{"formula": "ScPd4Au3", "sg": "I4/mmm", "xc": "SevenNet-0 (machine-learned potential)", "formation energy [eV per atom]": -0.50}
{"formula": "monoclinic Ga2Se3", "case": "Sc on the Ga site (site 2 of 2), 1 in every 20 substituted", "xc": "DFT (LDA)", "remark": "doubtful: it includes the strain energy of another functional's geometry", "substitution energy [eV]": -1.67}
{"formula": "CaFAt", "case": "Sb on the Ca site in a sheet, 1 in every 8 substituted", "xc": "HISS", "calculated largest energy gap near the Fermi level [eV]": 1.514, "calculated ε(lowest unoccupied) − ε(highest occupied) [eV]": 1.514, "net spin magnetic moment per cell [μ_B]": 1, "highest spin moment of any atom [μ_B]": 0.570}
{"formula": "Sr3Al2Si2", "sg": "Immm", "measured": "volume = 26.64 Å³/atom (diffraction)", "xc": "DFT-r2SCAN", "cell volume per atom [Å³ per atom]": 28.0}
{"formula": "CsCl-type FeAl", "measured": "ordered moment = 0 μB (for Fe)", "xc": "vdW-DF-cx+SOC", "electronic density of states near the Fermi level (within about 0.4 eV) [states/eV per atom]": 1.178, "highest spin moment of any atom [μ_B]": 0.722, "max. abs. orbital moment on a single atom [μ_B]": 0.041}
{"formula": "PbCuF4", "sg": "C2/m", "case": "(010) facet, slab thickness = 11.5 Å", "xc": "LDA+U", "highest spin moment of any atom [μ_B]": 0.744}
{"formula": "Co3PdNi6", "sg": "P2_1/m", "case": "(010) facet, slab thickness = 7.0 Å", "xc": "AM05", "electronic density of states near the Fermi level (within about 0.2 eV) [states/eV per atom]": 1.339, "degree of spin polarisation around E_F [%]": -80.55, "highest spin moment of any atom [μ_B]": 1.904}
{"formula": "PdCuZnAl", "sg": "P4mm", "xc": "r2SCAN+SOC", "electronic density of states near the Fermi level (within about 0.4 eV) [states/eV per atom]": 0.260}
{"formula": "ordered Ga0.4Al0.6Sb0.4P0.6", "sg": "Cm", "xc": "DFT-HSE06", "calculated bandgap energy [eV]": 1.29}
{"formula": "Ti2WCo9", "sg": "R3m", "case": "neutral antisite Ti on the Co sublattice (site 2 of 3), cell size N_atoms = 36", "xc": "DFT-HSE06", "electronic density of states near the Fermi level (within about 0.4 eV) [states/eV per atom]": 0.374}
{"formula": "Mo2NiAl9", "sg": "P1", "xc": "optB86b-vdW", "electronic density of states near the Fermi level (within about 0.4 eV) [states/eV per atom]": 0.467}
{"formula": "Fr2ScInCl6", "sg": "Fm-3m", "xc": "PET-MAD-S 1.6 (machine-learned potential)", "K_0 [GPa]": 21}
{"formula": "Sn3S4Se2", "case": "sheet", "xc": "DFT (LDA)", "E_vac − E_VBM [eV]": 6.41}
{"formula": "LaCuHf2N4", "sg": "Cmcm", "case": "Ba on the La site, 1 in every 6 substituted", "xc": "MS-B86bl", "remark": "doubtful: it includes the strain energy of another functional's geometry", "substitution energy [eV]": 2.75}
{"formula": "ordered Sr0.5Ca0.5Pt3Ga2", "sg": "P6/mmm", "xc": "DFT-PBEsol", "calculated bandgap energy [eV]": 0.00}
{"formula": "Ba2Sn2S5O", "sg": "I4/mmm", "xc": "AM05", "cell volume per atom [Å³ per atom]": 23.8}
{"formula": "CuPtSb", "sg": "Cmce", "case": "(010) surface, 12.0 Å film", "xc": "DFT-HSE06", "work function φ [eV]": 4.82}
{"formula": "HfNbMnCo", "sg": "F-43m", "case": "(110) facet, slab thickness = 4.3 Å", "xc": "optB88-vdW", "remark": "doubtful", "work function φ [eV]": 3.75}
{"formula": "CuGePSe", "sg": "R3m", "case": "(11-20) facet, slab thickness = 9.6 Å", "xc": "PET-OMAD-S (machine-learned potential)", "γ_surf [J m-2]": 0.58}
{"formula": "Ca2Al2O5", "sg": "Ima2", "measured": "Ca2Al2O5 (phase not stated): formation enthalpy = -704 kcal/mol (298 K)", "xc": "DFT-PBEsol", "formation energy [eV per atom]": -3.14}
{"formula": "Y2Te3", "sg": "Fddd", "case": "(001) facet, slab thickness = 19.3 Å", "xc": "DFT-r2SCAN", "γ_surf [J m-2]": 0.41}
{"formula": "Sc3CoAu2", "sg": "P4/mmm", "xc": "DFT-HSE06", "remark": "doubtful: it includes the strain energy of another functional's geometry", "formation energy [eV per atom]": -0.73}
{"formula": "Hf2Nb2VC5", "sg": "R3m", "case": "W substituting for V, 1 in 4", "xc": "SCAN+rVV10", "electronic density of states near the Fermi level (within about 0.4 eV) [states/eV per atom]": 0.291}
{"formula": "Y3PtIn3Sn2", "sg": "P-62m", "xc": "HSE12s", "calculated bandgap energy [eV]": 0.00}
{"formula": "Sb3As5Te6", "sg": "Pm", "xc": "MACE-MPA-0 (machine-learned potential)", "K_0 [GPa]": 35}
{"formula": "TaCo7", "sg": "Fm-3m", "case": "Mo on the Ta site, 1 in every 4 substituted", "xc": "r2SCAN+rVV10", "remark": "doubtful", "substitution energy [eV]": 1.11}
{"formula": "Sr4Pt3P", "sg": "Pmm2", "case": "La on the Sr site (next to 4 P and 3 Pt), 1 in every 16 substituted", "xc": "DFT-r2SCAN", "substitution energy [eV]": -0.50}
{"formula": "ULa2O6", "sg": "P-3m1", "case": "(11-20) facet, slab thickness = 5.9 Å", "xc": "BLYP", "calculated E_g (direct) [eV]": 1.574}
{"formula": "Sr2TiPbO6", "sg": "P21/c", "case": "neutral O vacancy (site 3 of 3), 40-atom cell, from the pure elements", "xc": "DFT-r2SCAN", "formation energy E_f [eV]": 2.25}
{"formula": "KNbO3", "sg": "Amm2", "case": "Ta on the Nb site, 1 in every 8 substituted", "xc": "DFT-r2SCAN", "substitution energy [eV]": -0.70}
{"formula": "IrF4", "sg": "Fdd2", "case": "(100) facet, slab thickness = 7.0 Å", "xc": "DFT-PBEsol", "remark": "doubtful: the gap is so narrow that the bands may be crossed or inverted", "calculated bandgap energy [eV]": 0.08}
{"formula": "Ti10Ga3As3", "sg": "P-62m", "case": "neutral Ti self-interstitial, cell size N_atoms = 48", "xc": "r2SCAN+SOC", "electronic density of states near the Fermi level (within about 0.4 eV) [states/eV per atom]": 0.705}